Computed values

Q: What does HSE06 give for Na5AgAs2 (R-3m)?
A: The computed band gap is 0.90 eV.

Task: estimate the HSE06+D3(BJ) result for C14H12N2O4 (P-1).
Answer: computed band gap 4.03 eV

Q: What does HSE06 give for ordered Sn0.4375Ge0.4375Si0.125 (P3m1)?
A: The computed band gap is 0.00 eV.

Q: What does rev-vdW-DF2 give for TiMo2S6 (Cm) ((100) biaxial strain, ε = -2%)?
A: The computed band gap is 0.00 eV.

Task: estimate the HSE06 result for Mn4Co2PdNi (Amm2).
Answer: computed band gap 0.00 eV

Task: estimate the B3LYP result for Cu2CdSiS3Te (Cm).
Answer: computed band gap 2.08 eV

Q: What does vdW-DF3-opt2 give for wurtzite InP (-2.4% biaxial strain in (10-10), no Poisson relaxation)?
A: The computed band gap is 0.73 eV.
As measured, InP (P63mc) has a band gap of 1.42 eV (nanostructure, 300 K, photoluminescence).

Task: estimate the PBEsol result for WPd4 (I4/m) (on the lattice of WNi4).
Answer: computed band gap 0.00 eV

Q: What does HSE12s give for SrAl2S4 (I422)?
A: The computed band gap is 4.97 eV.

Task: estimate the evGW0@r²SCAN result for CTe2 (Pbcn).
Answer: computed band gap 2.50 eV

Task: estimate the HISS result for Nb7Ru (Im-3m) (+1.5% uniaxial deformation along [001]).
Answer: computed band gap 0.00 eV

Task: estimate the GW (G0W0 from PBEsol) result for K2PtCl6-type Rb2TeCl6.
Answer: computed band gap 4.07 eV
Experiment gives Rb2TeCl6 (Fm-3m) an optical gap of 2.38 eV (300 K, diffuse reflectance).

Task: estimate the r2SCAN result for InGaTeS5 (P1).
Answer: computed band gap 2.01 eV

Q: What does HSE06 give for Cu2CdSnTe4 (Ama2)?
A: The computed band gap is 0.45 eV.

Q: What does SG4 give for Cu2ZnGeTe4 (Ama2) (+1.5% uniaxial deformation along [010])?
A: The computed band gap is 0.00 eV.

Q: What does MS-B86bl give for moissanite-6H (SiC) (relaxed from P63mc polymorph 1)?
A: The computed band gap is 2.20 eV.
In the lab, it shows a band gap of 3.0 eV (6H, UV-Vis-NIR transmission).

Q: What does TM give for HfPdSb (P-62m)?
A: The computed band gap is 0.00 eV.

Task: estimate the HSE06 result for CdSr2O3 (C2/m).
Answer: computed band gap 3.54 eV

Q: What does optB88-vdW give for YTiNi (Pnma) (fixed ScTiNi cell)?
A: The computed band gap is 0.00 eV.

Task: estimate the PBE0 result for layered LiCrO2 (AFM stacking of FM (0001) layers).
Answer: computed band gap 5.28 eV

Task: estimate the PBEsol result for Hf2ZrCo9 (R-3m).
Answer: computed band gap 0.00 eV

Task: estimate the TASK result for ordered Si0.5Sn0.5 (P3m1) ((0001) biaxial strain, ε = -0.75%).
Answer: computed band gap 1.04 eV

Task: estimate the PBEsol result for Ni4Pt3 (Imm2).
Answer: computed band gap 0.00 eV

Task: estimate the HISS result for Sc5Ge3 (P63/mcm) (+0.8% uniaxial deformation along [1-100]).
Answer: computed band gap 0.00 eV

Q: What does HSEsol give for MoNi3 (Pmmn) (+0.8% biaxial strain in the (001) plane)?
A: The computed band gap is 0.00 eV.

Task: estimate the HSE06 result for ε-FeSi-type NiSi.
Answer: computed band gap 0.00 eV
In the lab, NiSi (Pnma) shows a band gap of 0 eV (metallic, no gap).

Q: What does HSE06 give for PbAg2GeO4 (I222)?
A: The computed band gap is 2.00 eV.

Q: What does WC give for ordered CuAlSeTe0.5S0.5 (P1)?
A: The computed band gap is 0.94 eV.

Q: What does LAK give for Sr2Pd4As3Bi (P-4m2)?
A: The computed band gap is 0.00 eV.

Task: estimate the HSE06 result for ordered Cs2Cd0.5Zn0.5Ge (C2/m) ((001) biaxial strain, ε = +3%).
Answer: computed band gap 0.77 eV

Q: What does DD-PBE0 give for NiAs-type BaO (P63/mmc) (at 4 GPa)?
A: The computed band gap is 4.25 eV.
Experiment gives BaO (rocksalt, Fm-3m) at ambient pressure a band gap of 4.0 eV.

Task: estimate the r2SCAN result for YRu2Cd3 (P6/mmm) (under 15 GPa).
Answer: computed band gap 0.00 eV